Task: estimate the GGA-PBEsol result for ordered Mg<sub>0.5</sub>Zn<sub>0.25</sub>Cd<sub>0.25</sub>O (P-4m2) (+2% [110] uniaxial strain).
Answer: lattice constant a 3.342 angstrom, lattice constant c 9.229 angstrom, mass density 4.679 g/cm³, mean nearest-neighbour distance 2.007 angstrom, shortest bond length from O to its first coordination sphere 1.979 angstrom and distance from oxygen to the furthest atom in its first coordination sphere 2.190 angstrom

Task: estimate the MACE-MPA-0 (machine-learned potential) result for inverse spinel CdIn<sub>2</sub>O<sub>4</sub> (Imma) (+1.5% equibiaxial strain in (001), other strain components zero).
Answer: strain energy 5.393 meV atom⁻¹ and half-trace of the in-plane stress tensor (compression negative) 3.849 GPa

Q: What does DFT-LDA give for ordered MgS<sub>0.25</sub>Se<sub>0.25</sub>Te<sub>0.5</sub> (P-42m) (under biaxial strain of +1% in the (001) plane)?
A: The volume is 27.7 Å3/atom.

Q: What does GGA-PBEsol give for HfNb4C5 (R-3m) (remark: doubtful)?
A: The density of states N(E) averaged over approximately E<sub>F</sub> ± 0.2 eV is 0.282 states/eV per atom.

Q: What does WC give for Mn<sub>3</sub>Co<sub>3</sub>AsP<sub>2</sub> (P-6)?
A: The density of states N(E) averaged over approximately E<sub>F</sub> ± 0.2 eV is 0.532 states/eV per atom, the spin polarization around the Fermi energy is -59.28 % and the maximum spin magnetic moment on a single atom is 2.699 Bohr magnetons.

Task: estimate the DFT-LDA result for rock salt TiN (Fm-3m).
Answer: volume 9.1 Å3/atom
In the lab, it shows a volume of 9.51 Å³/atom (diffraction).

Task: estimate the GGA-PBEsol result for VTi<sub>2</sub>ZrN<sub>4</sub> (P2/m) (under biaxial strain of +2% in the (010) plane).
Answer: distance from titanium to the furthest atom in its first coordination sphere 2.175 angstrom and lattice strain Δd/d<sub>0</sub> of the (010) planes -1.242 %

Q: What does PBEsol+D3 give for Zn<sub>3</sub>SeTe<sub>2</sub> (P3m1)?
A: The c<sub>13</sub> is 38.30 GPa, the c<sub>33</sub> is 96.28 GPa, the c<sub>44</sub> is 18.16 GPa, the Poisson's ratio (Hill) is 0.338, the longitudinal wave speed c<sub>L</sub> in a polycrystal is 3.923 km/s and the speed of sound (shear waves, polycrystal) is 1.943 km/s.

Q: What does PET-OMAD-S (machine-learned potential) give for Ag<sub>5</sub>InSnSb (Pmm2) (under biaxial strain of -3% in the (001) plane)?
A: The volume is 19.4 Å3/atom.

Q: What does PBE+D3(BJ) give for MoAsI (Pnma) (under biaxial strain of -1% in the (001) plane)?
A: The distance from arsenic to the furthest atom in its first coordination sphere is 2.931 angstrom and the lattice strain Δd/d<sub>0</sub> of the (001) planes is 0.520 %.

Task: estimate the SevenNet-l3i5 (machine-learned potential) result for VAl (P4/mmm).
Answer: lowest optical-branch frequency at the BZ center (negative for an imaginary mode) 236.3 cm-1

Task: estimate the PET-OMat-S+D3(BJ) (machine-learned potential) result for 2H-WSSe (shear strain of +3.6% between the [0001] and [11-20] directions).
Answer: strain energy 1.103 meV atom⁻¹ and shear component of the stress tensor 0.504 GPa

Q: What does GGA-PBE give for Mn2Ru3Si3 (Pbam)?
A: The maximum spin magnetic moment on a single atom is 2.260 Bohr magnetons.

Q: What does PET-OMat-S (machine-learned potential) give for In<sub>2</sub>MnFeO<sub>6</sub> (P-6m2)?
A: The Hill shear modulus is 61.59 GPa, the Hill-averaged Young's modulus is 163.8 GPa, the c<sub>11</sub> is 233.6 GPa, the c<sub>12</sub> is 148.4 GPa, the c<sub>13</sub> is 107.5 GPa and the c<sub>33</sub> is 249.2 GPa.

Task: estimate the HSE03 result for ordered K<sub>0.5</sub>Na<sub>0.5</sub>ZnF<sub>3</sub> (Fm-3m) (at a pressure of 3 GPa).
Answer: theoretical band gap 5.59 eV

Q: What does PET-OMat-S (machine-learned potential) give for Hf<sub>3</sub>CN<sub>2</sub> (Immm)?
A: The E<sub>form</sub> is -1.59 eV atom⁻¹.

Task: estimate the GGA-PBEsol result for Pt<sub>4</sub>CuAl<sub>3</sub> (P3m1).
Answer: mass density 13.28 g/cm³, mean nearest-neighbour distance 2.546 angstrom, lattice constant a 2.874 angstrom, lattice constant c 16.17 angstrom and mean Cu-site bond distance (CN = 12) 2.736 angstrom

Task: estimate the GGA-PBE result for C15 TaV<sub>2</sub>.
Answer: Poisson's ratio (Hill) 0.409, longitudinal wave speed c<sub>L</sub> in a polycrystal 4.889 km/s, speed of sound (shear waves, polycrystal) 1.916 km/s and Debye temperature Θ<sub>D</sub> from the average sound velocity 261.4 K
Experimentally, it has a Poisson's ratio of 0.375 (300 K, resonant ultrasound spectroscopy) and a Debye temperature of 295 K (polycrystal, from elastic constants, resonant ultrasound spectroscopy).

Task: estimate the GGA-PBEsol result for ordered PbHf<sub>0.5</sub>Ti<sub>0.5</sub>O<sub>3</sub> (P4/mmm).
Answer: volume 13.0 Å3/atom

Q: What does GGA-PBEsol give for Na<sub>3</sub>YF<sub>6</sub> (Fm-3m)?
A: The volume is 16.1 Å3/atom.

Q: What does PBE0@PBE give for SnC7 (P-43m)?
A: The theoretical min. direct gap is 3.113 eV.

Task: estimate the WC result for HfWO<sub>5</sub> (Cc) (remark: doubtful).
Answer: effective mass of electrons 1.50 m₀

Task: estimate the CHGNet 0.3.0 (machine-learned potential) result for a 2D sheet of GaS (biaxial in-plane strain ε = +1.5%).
Answer: strain energy 2.305 meV atom⁻¹ and mean normal membrane stress (tension positive) 0.781 N/m

Q: What does TPSS give for PtNiCuAl<sub>3</sub> (P3m1) (remark: doubtful: it includes the strain energy of another functional's geometry)?
A: The E<sub>form</sub> is -0.63 eV atom⁻¹.